Calculated properties

With r2SCAN, we obtain for Y$_2$GaGe$_6$ (#12) (no spin) a bulk modulus of 79 GPa.
With r2SCAN, we obtain for Zr$_3$Pd$_4$Bi$_4$ (#121) a bulk modulus of 100 GPa.
With r2SCAN, we obtain for MnNi3Ge2 (P21/m) a bulk modulus of 143 GPa.
Calculations on Ni$_7$Ir (#225) with r2SCAN yield a bulk modulus of 216 GPa.
Calculations on Sc$_3$InO (#221) with r2SCAN yield a bulk modulus of 106 GPa.
With r2SCAN+rVV10, we obtain for 2H-WSe$_2$ (#194) a bulk modulus of 52 GPa. Experiment gives it a bulk modulus of 72 GPa.
With r2SCAN, we obtain for beta-Sr$_2$SiO$_4$ a bulk modulus of 92 GPa.
Calculations on Ba$_6$Ga$_2$O$_8$(O$_2$) (#87) with r2SCAN yield a bulk modulus of 70 GPa.
Calculations on Zn2SnS4 (I-42m) with r2SCAN yield a bulk modulus of 42 GPa.
Calculations on Sc$_6$Fe$_2$Pb (#71) with r2SCAN yield a bulk modulus of 67 GPa.
With r2SCAN, we obtain for ZrCuGe$_2$ (#129) a bulk modulus of 126 GPa.
Calculations on zinc-blende InAs (F-43m) with r2SCAN+rVV10 yield a bulk modulus of 60 GPa. Measurements on it find a bulk modulus of 61 GPa.
With r2SCAN, we obtain for TcCoAl (#107) a bulk modulus of 216 GPa.
Calculations on CaCrO$_4$ (#141) with r2SCAN+rVV10 yield a bulk modulus of 85 GPa. Experiment gives CaCrO4 (I41/amd) a bulk modulus of 103.7 GPa (powder, energy-dispersive X-ray diffraction in a diamond anvil cell).
With r2SCAN, we obtain for Ca$_5$Hg$_3$ (#140) a bulk modulus of 32 GPa.
With r2SCAN, we obtain for tetragonal Y$_2$Ge$_2$O$_7$ a bulk modulus of 147 GPa.
With r2SCAN, we obtain for CoZn$_3$ (#194) a bulk modulus of 118 GPa.
Calculations on rooseveltite (BiAsO$_4$) with r2SCAN yield a bulk modulus of 87 GPa.
Calculations on Hf$_4$GaC$_2$ (#63) with r2SCAN yield a bulk modulus of 175 GPa.
Calculations on Ba8Zr3Sb4O24 (I4/mmm) with r2SCAN yield a bulk modulus of 138 GPa.
Calculations on MgZn3Se4 (I-42m) with r2SCAN yield a bulk modulus of 61 GPa.
With r2SCAN, we obtain for cubic CdS (#216) a bulk modulus of 60 GPa. Experiment gives CdS (wurtzite, P63mc) a bulk modulus of 62 GPa (298 K).
With r2SCAN, we obtain for Rh$_3$Ir (#139) a bulk modulus of 308 GPa.
With r2SCAN, we obtain for SrCaAl$_4$ (#216) a bulk modulus of 56 GPa.
Calculations on Ni$_2$Rh (#63) with r2SCAN yield a bulk modulus of 228 GPa.
With r2SCAN, we obtain for double perovskite Ca$_2$AlTaO$_6$ a bulk modulus of 192 GPa.
Calculations on LuBi3O6 (R-3) with r2SCAN yield a bulk modulus of 60 GPa.
With r2SCAN, we obtain for β-MoGe$_2$ (#139) a bulk modulus of 177 GPa.
Calculations on WC-type VN with r2SCAN yield a bulk modulus of 358 GPa. In the lab, VN (Fm-3m) shows a bulk modulus of 267.7 GPa (film, from elastic constants measured by line-focus acoustic microscopy).
Calculations on AgHf$_2$(PO$_4$)$_3$ (#167) with r2SCAN yield a bulk modulus of 125 GPa.
With r2SCAN, we obtain for wolframite-type InTaO$_4$ a bulk modulus of 190 GPa. Experiment gives it a bulk modulus of 179 GPa (wolframite).
With r2SCAN, we obtain for GeSi$_7$ (#160) a bulk modulus of 94 GPa.